DFT results

PW91 run on MnMoN2 (P-6m2) (remark: not the ground state) finished: magnetization M = 0.76 μ_B/atom
DFT (PBE) run on CsCl-type AlRu finished: average DOS within approximately ±0.2 eV of the Fermi level = 0.806 states/eV per atom, average vF = 5.481 10⁵ m/s
SCAN run on Co2CuNi (I4/mmm) finished: average volume per atom = 10.7 A^3/atom
revTPSS run on LaBiRu2O6 (R3) finished: average DOS within approximately ±0.2 eV of the Fermi level = 0.559 states/eV per atom, near-EF spin polarization = -84.30 %, maximum local spin moment = 0.858 μ_B
WC run on NbO2 (I4_1/amd) finished: average DOS within approximately ±0.2 eV of the Fermi level = 0.246 states/eV per atom
HSE06 hybrid DFT run on rock salt HRb finished: computed minimum direct band gap = 3.918 eV; vs experiment: optical gap 4.91 eV (at an unstated temperature, by optical transmission)
DFT (PBEsol) run on AlCr4N3 (P6_3/mmc), on the lattice of Ti4AlN3 finished: average DOS within approximately ±0.4 eV of the Fermi level = 0.807 states/eV per atom, near-EF spin polarization = 45.52 %, maximum local spin moment = 2.371 μ_B
DFT (PBEsol) run on CdPbSSe (P3m1) finished: computed minimum direct band gap = 1.470 eV
DFT (PBEsol) run on L10 AuCu, -0.5% biaxial strain in the (001) plane finished: average DOS within approximately ±0.2 eV of the Fermi level = 0.274 states/eV per atom, average in-plane stress (tensile positive) = -0.856 GPa
DFT-LDA run on In2Ga2P3Sb (Amm2), +1.5% shear strain between [001] and [010] finished: strain-induced change in total energy = 0.761 meV/atom, shear stress = 0.673 GPa
MACE-MPA-0 (machine-learned potential) run on C4CrNbW2 (Pmm2) finished: bulk elastic modulus = 350 GPa
PBE0@PBE run on orthorhombic tridymite (O2Si) (C222_1) finished: computed band-gap energy = 8.10 eV; vs experiment: O2Si (phase not stated): band gap 9.0 eV (300 K)
DFT (PBE) run on Ga2YN3 (Immm) finished: average volume per atom = 11.6 A^3/atom
HSEsol run on zircon-type LuO4V, +1.5% uniaxial strain along [001] finished: computed band-gap energy = 4.29 eV; vs experiment: unstrained LuO4V (I41/amd): band gap 3.8 eV (single crystal)
DFT (PBEsol) run on MgO10Sr4Ti3 (I-4m2) finished: average DOS within approximately ±0.4 eV of the Fermi level = 0.289 states/eV per atom
rigid-ion Morse (force field) run on GeO4Si (I-4), +2.25% biaxial strain in the (001) plane (remark: doubtful) finished: average volume per atom = 19.1 A^3/atom
DFT (PBEsol) run on C3NZr4 (Pm-3m) finished: calculated density = 6.900 g cm⁻³, average nearest-neighbor distance ⟨dNN⟩ = 2.320 Å, a-axis length = 4.639 Å, mean Zr-site bond distance (CN = 6) = 2.320 Å
PET-MAD-S 1.6 (machine-learned potential) run on V2W3 (C2/m), +3.6% uniaxial strain along [001] finished: strain-induced change in total energy = 14.94 meV/atom, uniaxial stress (tension positive) = 8.613 GPa
DFT (PBEsol) run on Al2As2GaP (P3m1) finished: min. optical phonon freq. at Γ (imag. as negative) = 61.13 1/cm, average high-frequency dielectric constant = 10.22
DFT (PBEsol) run on AlCNbSi (P-3m1) finished: E_form = -0.05 eV/atom
DFT (PBEsol) run on LiBiBr4, sheet (remark: doubtful) finished: hole effective mass (harmonic mean over directions) = 1.075 m_0
DFT (PBE) run on MnNPSn (P3m1), +1% uniaxial strain along [1-100], other dimensions held finished: average DOS within approximately ±0.2 eV of the Fermi level = 0.497 states/eV per atom, average vF = 3.197 10⁵ m/s, near-EF spin polarization = -21.45 %, maximum local spin moment = 2.517 μ_B
DFT (PBEsol) run on ScVNi2 (P4/mmm) finished: E_form = -0.22 eV/atom
r2SCAN meta-GGA run on Ba2O9SrTi3 (P4/mmm), -3% uniaxial strain along [100] finished: average electron effective mass = 0.64 m_0